Simulation summary

[r²SCAN+rVV10] Rh₂Sr₂Br [P6₃/mmc]: strontium electric field gradient (Vzz) = -1.32 ×10²¹ V/m², η of the EFG at Sr = 0.00, modulus of the strontium nuclear quadrupole coupling e²Qq/h = 9.77 MHz, highest zero-field quadrupole resonance frequency of the Sr nuclei = 1.63 MHz, rhodium electric field gradient (Vzz) = 2.40 ×10²¹ V/m², η of the EFG at Rh = 0.00
[r²SCAN+U] PuLiKCl₅ [C2/c]: potassium electric field gradient (Vzz) = 2.22 ×10²¹ V/m², η of the EFG at K = 0.18, modulus of the potassium nuclear quadrupole coupling e²Qq/h = 3.24 MHz, highest zero-field quadrupole resonance frequency of the K nuclei = 1.63 MHz, lithium electric field gradient (Vzz) = 0.028 ×10²¹ V/m², η of the EFG at Li = 0.28
[r²SCAN] Ag₂Mg₄Ba₃ [C2/m]: silver electric field gradient (Vzz) = 5.80 ×10²¹ V/m², η of the EFG at Ag = 0.73
[r²SCAN] Sc5Rh2Al4 [Pbam]: rhodium electric field gradient (Vzz) = 11.0 ×10²¹ V/m², η of the EFG at Rh = 0.92
[r²SCAN] Rh₁₂Y₂P₇ [P-3]: yttrium electric field gradient (Vzz) = -0.25 ×10²¹ V/m², η of the EFG at Y = 0.00
[r²SCAN+rVV10] C14H8N2 [C2/c]: nitrogen electric field gradient (Vzz) = -7.80 ×10²¹ V/m², η of the EFG at N = 0.14, modulus of the nitrogen nuclear quadrupole coupling e²Qq/h = 3.86 MHz, highest zero-field quadrupole resonance frequency of the N nuclei = 3.02 MHz
[r²SCAN] CuTlSb₂S₄ [Cmcm]: antimony electric field gradient (Vzz) = -3.88 ×10²¹ V/m², η of the EFG at Sb = 0.05, modulus of the antimony nuclear quadrupole coupling e²Qq/h = 51.0 MHz, highest zero-field quadrupole resonance frequency of the Sb nuclei = 15.3 MHz
[r²SCAN] Au₂IrSc [P4/mmm]: scandium electric field gradient (Vzz) = 2.20 ×10²¹ V/m², η of the EFG at Sc = 0.00, modulus of the scandium nuclear quadrupole coupling e²Qq/h = 11.7 MHz, highest zero-field quadrupole resonance frequency of the Sc nuclei = 2.51 MHz
[r²SCAN] In₂Au₈Ca [C2/m]: calcium electric field gradient (Vzz) = 0.48 ×10²¹ V/m², η of the EFG at Ca = 0.73, modulus of the calcium nuclear quadrupole coupling e²Qq/h = 0.478 MHz, highest zero-field quadrupole resonance frequency of the Ca nuclei = 0.097 MHz, indium electric field gradient (Vzz) = 4.87 ×10²¹ V/m², η of the EFG at In = 0.82
[r²SCAN+rVV10] PrTe₂Se [Cmcm]: selenium electric field gradient (Vzz) = -7.14 ×10²¹ V/m², η of the EFG at Se = 0.03
[r²SCAN] Al₂GdSi₂ [P-3m1]: gadolinium electric field gradient (Vzz) = -1.30 ×10²¹ V/m², η of the EFG at Gd = 0.00, modulus of the gadolinium nuclear quadrupole coupling e²Qq/h = 40.0 MHz, highest zero-field quadrupole resonance frequency of the Gd nuclei = 20.0 MHz, aluminum electric field gradient (Vzz) = -0.23 ×10²¹ V/m², η of the EFG at Al = 0.00
[r²SCAN] Al₂IrLa [Cmcm]: lanthanum electric field gradient (Vzz) = 14.0 ×10²¹ V/m², η of the EFG at La = 0.86, modulus of the lanthanum nuclear quadrupole coupling e²Qq/h = 69.5 MHz, highest zero-field quadrupole resonance frequency of the La nuclei = 13.7 MHz, aluminum electric field gradient (Vzz) = 2.78 ×10²¹ V/m², η of the EFG at Al = 0.02
[r²SCAN] Hf4CAs2N [P-3m1]: carbon electric field gradient (Vzz) = 0.20 ×10²¹ V/m², η of the EFG at C = 0.00, arsenic electric field gradient (Vzz) = 0.03 ×10²¹ V/m², nitrogen electric field gradient (Vzz) = -0.57 ×10²¹ V/m², η of the EFG at N = 0.00, modulus of the nitrogen nuclear quadrupole coupling e²Qq/h = 0.283 MHz
[r²SCAN] Hf4ZrTi3 [Pmm2]: zirconium electric field gradient (Vzz) = 2.42 ×10²¹ V/m², η of the EFG at Zr = 0.26, modulus of the zirconium nuclear quadrupole coupling e²Qq/h = 10.3 MHz, highest zero-field quadrupole resonance frequency of the Zr nuclei = 3.04 MHz
[r²SCAN] SnRh₃ [P6₃/mmc]: rhodium electric field gradient (Vzz) = -2.89 ×10²¹ V/m², η of the EFG at Rh = 0.28, tin electric field gradient (Vzz) = -1.42 ×10²¹ V/m², η of the EFG at Sn = 0.00
[r²SCAN] Al₇Ir₅Ca₆ [P6₃/mcm]: calcium electric field gradient (Vzz) = 1.29 ×10²¹ V/m², η of the EFG at Ca = 0.46, modulus of the calcium nuclear quadrupole coupling e²Qq/h = 1.27 MHz, highest zero-field quadrupole resonance frequency of the Ca nuclei = 0.266 MHz
[r²SCAN+rVV10] C₁₇H₁₅BrN₂O₃ [P-1]: bromine electric field gradient (Vzz) = 74.3 ×10²¹ V/m², η of the EFG at Br = 0.11, modulus of the bromine nuclear quadrupole coupling e²Qq/h = 555 MHz, highest zero-field quadrupole resonance frequency of the Br nuclei = 278 MHz
[r²SCAN] PtRhCa₆Sr₂ [Fm-3m]: strontium electric field gradient (Vzz) = 0.00 ×10²¹ V/m², calcium electric field gradient (Vzz) = -4.31 ×10²¹ V/m², η of the EFG at Ca = 0.00, modulus of the calcium nuclear quadrupole coupling e²Qq/h = 4.25 MHz, highest zero-field quadrupole resonance frequency of the Ca nuclei = 0.910 MHz, rhodium electric field gradient (Vzz) = 0.00 ×10²¹ V/m²
[r²SCAN] Rh₃ZrSc₂ [P4/mmm]: scandium electric field gradient (Vzz) = -0.19 ×10²¹ V/m², η of the EFG at Sc = 0.00, modulus of the scandium nuclear quadrupole coupling e²Qq/h = 1.02 MHz, highest zero-field quadrupole resonance frequency of the Sc nuclei = 0.219 MHz, zirconium electric field gradient (Vzz) = 0.55 ×10²¹ V/m², η of the EFG at Zr = 0.00
[r²SCAN+rVV10] CdTl₂CsCl₅ [I4/mcm]: cadmium electric field gradient (Vzz) = -3.84 ×10²¹ V/m², η of the EFG at Cd = 0.00
[r²SCAN] GaAu₆Ca [P4/mmm]: calcium electric field gradient (Vzz) = 2.81 ×10²¹ V/m², η of the EFG at Ca = 0.00, modulus of the calcium nuclear quadrupole coupling e²Qq/h = 2.77 MHz, highest zero-field quadrupole resonance frequency of the Ca nuclei = 0.593 MHz, gallium electric field gradient (Vzz) = -3.02 ×10²¹ V/m², η of the EFG at Ga = 0.00
[r²SCAN] TiTaFe4 [F-43m]: titanium electric field gradient (Vzz) = 0.00 ×10²¹ V/m², tantalum electric field gradient (Vzz) = 0.00 ×10²¹ V/m², iron electric field gradient (Vzz) = -5.16 ×10²¹ V/m², η of the EFG at Fe = 0.00
[r²SCAN] MnWHf [Imma]: manganese electric field gradient (Vzz) = -2.63 ×10²¹ V/m², η of the EFG at Mn = 0.52, modulus of the manganese nuclear quadrupole coupling e²Qq/h = 21.0 MHz, highest zero-field quadrupole resonance frequency of the Mn nuclei = 6.01 MHz
[r²SCAN] Cd₂RaRb₂O₄ [C2/m]: cadmium electric field gradient (Vzz) = -22.6 ×10²¹ V/m², η of the EFG at Cd = 0.33
[r²SCAN] Sc2Al3Ge [R-3m]: scandium electric field gradient (Vzz) = 0.05 ×10²¹ V/m², η of the EFG at Sc = 0.00, modulus of the scandium nuclear quadrupole coupling e²Qq/h = 0.261 MHz, highest zero-field quadrupole resonance frequency of the Sc nuclei = 0.056 MHz, aluminum electric field gradient (Vzz) = 1.85 ×10²¹ V/m², η of the EFG at Al = 0.46
[r²SCAN+U] selenate jarosite RbFe₃Se₂O₁₄H₆: hydrogen electric field gradient (Vzz) = 3.85 ×10²¹ V/m², η of the EFG at H = 0.07, modulus of the hydrogen nuclear quadrupole coupling e²Qq/h = 0.266 MHz, highest zero-field quadrupole resonance frequency of the H nuclei = 0.204 MHz, selenium electric field gradient (Vzz) = -4.03 ×10²¹ V/m², η of the EFG at Se = 0.01
[r²SCAN] NaYPO₄F [C2/m]: sodium electric field gradient (Vzz) = 0.69 ×10²¹ V/m², η of the EFG at Na = 0.12, modulus of the sodium nuclear quadrupole coupling e²Qq/h = 1.73 MHz, highest zero-field quadrupole resonance frequency of the Na nuclei = 0.868 MHz, yttrium electric field gradient (Vzz) = 1.49 ×10²¹ V/m², η of the EFG at Y = 0.83
[r²SCAN] NbLiO₃ [Pnma]: lithium electric field gradient (Vzz) = 0.135 ×10²¹ V/m², η of the EFG at Li = 0.97, modulus of the lithium nuclear quadrupole coupling e²Qq/h = 0.130 MHz, highest zero-field quadrupole resonance frequency of the Li nuclei = 0.075 MHz, niobium electric field gradient (Vzz) = 1.36 ×10²¹ V/m², η of the EFG at Nb = 0.55; vs measured: NbLiO3 (R3c): quadrupole coupling = 0.0552 MHz (for Li, for ⁷Li)
[r²SCAN] MgAg3Ga7 [P3m1]: magnesium electric field gradient (Vzz) = -0.84 ×10²¹ V/m², η of the EFG at Mg = 0.00, modulus of the magnesium nuclear quadrupole coupling e²Qq/h = 4.06 MHz, highest zero-field quadrupole resonance frequency of the Mg nuclei = 1.22 MHz, silver electric field gradient (Vzz) = -2.77 ×10²¹ V/m², η of the EFG at Ag = 0.68
[r²SCAN] TiIrAl3 [Pm-3m]: titanium electric field gradient (Vzz) = 4.65 ×10²¹ V/m², η of the EFG at Ti = 0.34, modulus of the titanium nuclear quadrupole coupling e²Qq/h = 27.8 MHz, highest zero-field quadrupole resonance frequency of the Ti nuclei = 5.88 MHz
[r²SCAN] CsSr2OsO5 [Immm]: cesium electric field gradient (Vzz) = 20.8 ×10²¹ V/m², η of the EFG at Cs = 0.47, modulus of the cesium nuclear quadrupole coupling e²Qq/h = 1.73 MHz, highest zero-field quadrupole resonance frequency of the Cs nuclei = 0.362 MHz, strontium electric field gradient (Vzz) = 3.11 ×10²¹ V/m², η of the EFG at Sr = 0.48
[r²SCAN] LaUO₂CN₂ [Cm]: lanthanum electric field gradient (Vzz) = 8.40 ×10²¹ V/m², η of the EFG at La = 0.11, modulus of the lanthanum nuclear quadrupole coupling e²Qq/h = 41.8 MHz, highest zero-field quadrupole resonance frequency of the La nuclei = 8.95 MHz, carbon electric field gradient (Vzz) = -3.92 ×10²¹ V/m², η of the EFG at C = 0.04